Simulation summary

As measured, unstrained Cu2O (cuprite, Pn-3m) has a highest zone-centre phonon of 605 cm⁻¹ (single crystal, infrared reflectance with Kramers-Kronig transformation). When cuprite Cu₂O (+3% uniaxial strain along [111], other dimensions held) is calculated with PBE (remark: without LO-TO splitting), the highest-frequency Γ mode without LO–TO splitting is 586 1/cm. Experimentally, unstrained BaZrO3 (cubic perovskite, Pm-3m) has a highest zone-centre phonon of 516 cm⁻¹ (single crystal, infrared reflectivity with Kramers-Kronig analysis). When cubic BaZrO₃ (-1.2% uniaxial strain along [111]) is calculated with PET-MAD-S 1.6 (machine-learned potential) (remark: without LO-TO splitting), the highest-frequency Γ mode without LO–TO splitting is 495 1/cm. We ran LDA on 1T-TiS2 [P-3m1] (+1% biaxial strain in the (0001) plane) (remark: without LO-TO splitting) and found that its highest-frequency Γ mode without LO–TO splitting is 380 1/cm. We ran PBEsol on orthorhombic cadmium tin sulfide (CdSnS₂) [#25] (on the lattice of PbSnS2) (remark: without LO-TO splitting) and found that its highest-frequency Γ mode without LO–TO splitting is 161 1/cm. As measured, unstrained SnO2 (P42/mnm) has a highest zone-centre phonon of 781 cm⁻¹ (Raman). When tetragonal rutile SnO₂ (-1% biaxial strain in the (001) plane) is calculated with MACE-MPA-0 (machine-learned potential) (remark: without LO-TO splitting), the highest-frequency Γ mode without LO–TO splitting is 724 1/cm. When cubic calcium chloride (CaCl₂) [#225] is calculated with r2SCAN+rVV10 (remark: without LO-TO splitting), the highest-frequency Γ mode without LO–TO splitting is 204 1/cm. We ran SevenNet-0 (machine-learned potential) on tetragonal intermetallic Co₆PtPd [#123] (remark: without LO-TO splitting) and found that its highest-frequency Γ mode without LO–TO splitting is 198 1/cm. As measured, unstrained SiC (3C (zinc blende), F-43m) has a highest zone-centre phonon of 797.5 cm⁻¹ (292 K, FTIR reflectance). We ran PBE on 3C-SiC [#216] (-0.5% uniaxial strain along [001]) (remark: without LO-TO splitting) and found that its highest-frequency Γ mode without LO–TO splitting is 777 1/cm. When cubic intermetallic Ta₂MoGa [#225] is calculated with PBEsol (remark: without LO-TO splitting), the highest-frequency Γ mode without LO–TO splitting is 211 1/cm. We ran PBE on CoFe [Pm-3m] (remark: without LO-TO splitting) and found that its highest-frequency Γ mode without LO–TO splitting is 260 1/cm. In experiments on C (diamond, Fd-3m), the highest zone-centre phonon is 1332 cm⁻¹ (single crystal, Raman). When lonsdaleite (C) [P63/mmc] is calculated with GFN1-xTB (tight binding) (remark: without LO-TO splitting), the highest-frequency Γ mode without LO–TO splitting is 1330 1/cm. We ran LDA on trigonal magnesium zinc oxide (Mg₂ZnO₃) [#164] (+2.4% biaxial strain in the (0001) plane) (remark: without LO-TO splitting) and found that its highest-frequency Γ mode without LO–TO splitting is 607 1/cm.